Calculated properties

We ran DFT-PBEsol on NiCu9 [Cm] and found that its heat of formation is 0.01 eV per atom.
When Cd4Cu2S5O [C2/m] is calculated with DFT-PBEsol, the average volume per atom is 17.7 A^3/atom.
We ran OFR2 on Cd2WNbN4 [P-6m2] and found that its theoretical band-gap energy is 0.00 eV.
When ZnMg2S3 [P3m1] is calculated with DFT (LDA), the average volume per atom is 20.7 A^3/atom.
We ran HSEsol on chalcopyrite ZnSiAs2 ((110) plane strained biaxially by -3.6%) and found that its theoretical band-gap energy is 1.19 eV. Experimentally, unstrained ZnSiAs2 (chalcopyrite, I-42d) has a band gap of 1.7 eV (298 K).
We ran SCAN+rVV10 on SiO2 [P6222] and found that its average volume per atom is 13.6 A^3/atom. Measurements on SiO2 (P6222) find a volume of 13.23 Å³/atom (diffraction).
When Ti6CrSb2 [Amm2] is calculated with MACE-MPA-0 (machine-learned potential) (remark: doubtful: it relaxed to a cell whose proportions differ from the given one's by over 8%), the average volume per atom is 17.6 A^3/atom.
We ran DFT-HSE06 on ordered Ge0.75Sn0.25Se0.5Te0.5 [P4mm] (uniaxial [110] strain of +1.6%) and found that its theoretical band-gap energy is 0.60 eV.
We ran DFT-PBEsol on scheelite SrWO4 [I41/a] (-1.2% biaxial strain in the (110) plane) and found that its strain energy per atom is 2.019 meV per atom and its mean in-plane stress (negative in compression) is -1.431 GPa.
When SrBa2PbTe4 [P2/m] is calculated with DFT-PBEsol, the avg. NN distance at the Ba site (6 neighbors) is 3.439 Å.
We ran MS-B86bl on Mn3FeCoGe3 [P6322] and found that its average DOS within approximately ±0.4 eV of the Fermi level is 0.629 states/eV per atom, its spin polarization around the Fermi energy is -46.38 % and its highest spin moment of any atom is 3.208 Bohr magnetons.
We ran PBE0 on ordered Mg0.25Zn0.75S0.5Se0.5 [R3m] and found that its theoretical lowest direct bandgap is 3.461 eV.
We ran PET-MAD-S 1.6 (machine-learned potential) on InGa5AsBi5 [P3m1] and found that its heat of formation is -0.09 eV per atom.
When Na2GeBr3Cl2I [Cm] is calculated with DFT-PBEsol, the average volume per atom is 29.5 A^3/atom.
We ran rev-vdW-DF2 on Nb2C [P-3m1] (under +2.4% shear between [1-100] and [11-20]) and found that its theoretical band-gap energy is 0.00 eV. As measured, unstrained NbC0.5 (alloy, orthorhombic) has a band gap of 0 eV (a metal, no gap).
We ran TASK on Be2CuScTe4 [I-42m] and found that its theoretical lowest direct bandgap is 2.130 eV.
When Ir2HgGa [P4/mmm] is calculated with DFT-PBEsol (remark: doubtful), the average DOS within approximately ±0.4 eV of the Fermi level is 0.641 states/eV per atom.
We ran HISS on ZrPt2Ni [I4/mmm] and found that its theoretical band-gap energy is 0.00 eV.
When PbCd3S4 [Pm] ((001) plane strained biaxially by +0.75%) is calculated with LC-ωPBE, the theoretical lowest direct bandgap is 7.168 eV.
We ran r2SCAN+D3(BJ)-ATM on Ti5Ir [Cmmm] and found that its heat of formation is -0.37 eV per atom.
We ran DFT-PBEsol on Sc6TeO12 [R-3] (at 8 GPa) and found that its strong-absorption onset (α = 10 μm⁻¹) is 4.685 eV, its R(589 nm) is 15.29 %, its refractive index at a wavelength of 589 nm is 2.284, its optical extinction coefficient at a wavelength of 589 nm is 0.000, its refractive index at a wavelength of 193 nm is 2.727 and its optical extinction coefficient at a wavelength of 193 nm is 1.167.
When alpha-KrF2 (under 1 GPa) is calculated with DD-r2SCANH, the theoretical band-gap energy is 8.01 eV.
When Ti3MoAl2 [P-3m1] is calculated with PET-OMAD-S (machine-learned potential) (remark: without LO-TO splitting), the maximum zone-center phonon frequency (no LO-TO splitting) is 367 cm-1.
When Na3TaSe4 [I-42m] is calculated with GAM, the heat of formation is -0.77 eV per atom.
When Fe3GaN [Cmcm] is calculated with DFT-PBEsol, the heat of formation is -0.23 eV per atom.
We ran DFT-r2SCAN on Zr4TaN4 [I4/m] and found that its R(589 nm) is 60.36 %, its refractive index at a wavelength of 589 nm is 2.756, its optical extinction coefficient at a wavelength of 589 nm is 3.702, its refractive index at a wavelength of 193 nm is 2.217 and its optical extinction coefficient at a wavelength of 193 nm is 1.488.
When ordered Hf0.25Zr0.25Ti0.5Si2 [Pm] is calculated with DFT-PBEsol, the heat of formation is -0.67 eV per atom.
We ran DFT-r2SCAN on Ba4Hf3TiO11 [P4mm] and found that its average DOS within approximately ±0.4 eV of the Fermi level is 0.236 states/eV per atom.
We ran DFT-HSE06 on Rb2BaZn2S4 [P1] and found that its theoretical band-gap energy is 2.95 eV.
We ran DFT-PBEsol on Ru2Pd3Pt3 [C222] and found that its average volume per atom is 14.3 A^3/atom.
We ran rigid-ion Morse (force field) on LiAlO2 [I-42d] (chemically ordered, I-4) and found that its average volume per atom is 9.8 A^3/atom. In the lab, LiAlO2 (P41212) shows a volume of 10.43 Å³/atom (345 K, diffraction).
We ran DFT-PBEsol on CrGa2As2 [Ibam] (keeping the CrGa2Sb2 lattice) and found that its total magnetic moment per atom is 0.39 μB/atom.